compound; space group; system; method; remark; result; lab value
Ag3TiF7; R3m; -; hybrid DFT (HSE06); -; me* 0.68 m0; -
HfSiO4; F-43m; uniaxial strain ∥ [110]: +1.2%; DFT-PBEsol; without LO-TO splitting; top zone-centre optical mode 1059 cm^-1; unstrained HfSiO4 (I41/amd): highest zone-centre phonon = 1022 cm⁻¹ (powder, Raman spectroscopy)
Hf6SnBi2; P-62m; uniaxial strain ∥ [0001]: +3%; DFT-PBEsol; -; cell volume per atom 22.6 Å³/atom; -
Cr2AuSe4; Fd-3m; ++−− spin pattern; hybrid DFT (HSE06); -; "maximum spin magnetic moment on a single atom 2.867 μ_B; energy relative to the ferromagnetically initialized state 101.1 meV per Cr atom"; -
SrLa2SnO6; R3; ordered, space group R3, 71% unlike pairs; DFT-PBEsol; doubtful: a label or description may not fit the structure that was computed; cell volume per atom 15.6 Å³/atom; -
Rb2Li2ZrS4; P1; -; mBEEF; doubtful: it includes the strain energy of another functional's geometry; total energy with respect to the C222 configuration with 100% unlike-atom pairs 114.2 meV per atom; -
MgBe3Se4; P-43m; +3% biaxial strain in the (001) plane, other dimensions held; rSCAN; -; "direction-averaged hole mass mh (harmonic mean) 0.502 m0; E(ε) − E(0) 15.98 meV per atom; average in-plane stress (tensile positive) 4.242 GPa"; -
Hf3Ir2PdZnIn2; Amm2; -; DFT (r2SCAN); -; "crystal density 13.59 g/cc; mean nearest-neighbour (NN) spacing 2.690 Å; unit-cell edge length a 3.240 Å; unit-cell edge length b 13.11 Å; c-axis length 7.604 Å; mean distance between the hafnium site and the 13 closest atoms 3.024 Å"; -
C28H24N2O4S4; P-1; P = 1 GPa; r2SCAN+D4; -; me* 1.85 m0; -
Pd8InSn2; C2/m; -; DFT-PBEsol; -; E_form -0.48 eV atom⁻¹; -
Ta3Zn; Pm-3n; on the lattice of Ta3Au; OFR2; doubtful; density of states within about 0.2 eV of the Fermi energy 1.343 states/eV per atom; -
TiGe; Cmmm; lattice fixed to that of TiSi; SCAN+rVV10; doubtful; Fermi-surface average of vF 4.368 10⁵ m/s; -
Ta3HfO8; P2/c; -; DFT-PBEsol; -; "largest normal-mode wavenumber at the simulation cell's Brillouin-zone center 628.9 cm^-1; energy relative to the I4/mmm ordering -16.86 meV per atom"; -
SiCl4; I-43m; at 1.5 GPa; HSE06+D3; -; cell volume per atom 29.0 Å³/atom; -
In7P3As3Sb; Imm2; +1.12% shear strain between [100] and [001]; hybrid DFT (HSE06); -; theoretical energy gap 0.51 eV; -
Ga2Al4P5As; P3m1; -; TASK; -; "strong-absorption edge at α = 10 × 10⁴ cm⁻¹ 3.777 eV; reflectance at 589 nm 22.61 %; RI at 589 nm 2.813; extinction coefficient at 589 nm 0.000; RI at 193 nm 2.437; extinction coefficient at 193 nm 2.723"; -
FrLi3S2; P-3m1; -; DFT-PBEsol; -; B0 8 GPa; -
Cu2ZnSiTe4; Aem2; -; hybrid DFT (HSE06); -; "strong-absorption edge at α = 10 × 10⁴ cm⁻¹ 1.950 eV; reflectance at 589 nm 34.30 %; RI at 589 nm 3.695; extinction coefficient at 589 nm 0.673; RI at 193 nm 1.913; extinction coefficient at 193 nm 2.371"; -
AuSnSb; P4/nmm; -; DFT (r2SCAN); -; "crystal density 9.340 g/cc; mean nearest-neighbour (NN) spacing 2.925 Å"; -
ZrIr2Si; Cmcm; -2.25% biaxial strain in the (010) plane; DFT (r2SCAN); -; "distance from zirconium to the furthest atom in its first coordination sphere 3.327 Å; ε⊥ (normal to the (010) plane) 2.176 %"; -
Ir4Al5Ge; Cmmm; -; DFT-PBEsol; -; density of states within about 0.2 eV of the Fermi energy 0.523 states/eV per atom; -
TiNi6P; P4/mmm; -; MACE-MPA-0 (machine-learned potential); -; "elastic constant C44 93.26 GPa; isotropic Poisson ratio (VRH) 0.317; polycrystalline P-wave velocity 5.995 km/s; vt (polycrystal) 3.100 km/s; Debye temperature from elastic constants 461.7 K"; -
F; Fmmm; at 4 GPa; rev-vdW-DF2; doubtful; direction-averaged hole mass mh (harmonic mean) 2.065 m0; -
SnCd2S2Se; I4mm; +0.75% equibiaxial strain in (110); DFT-PBEsol; -; "density of states within about 0.2 eV of the Fermi energy 0.170 states/eV per atom; E(ε) − E(0) 0.896 meV per atom; average in-plane stress (tensile positive) 1.002 GPa"; -